Calculated properties

- NaSnN (P63mc): optB86b-vdW volume 17.7 Å³ per atom [measured: volume 17.44 Å³/atom (220 K, diffraction)]
- Mg2NbN3 (Cmc21, #36): r2SCAN energy of formation -1.20 eV per atom
- Ba2NF (Cccm, #66): HSE06 calculated band gap 1.20 eV
- Be3CoN3 (P63/mmc, #194): r2SCAN volume 7.1 Å³ per atom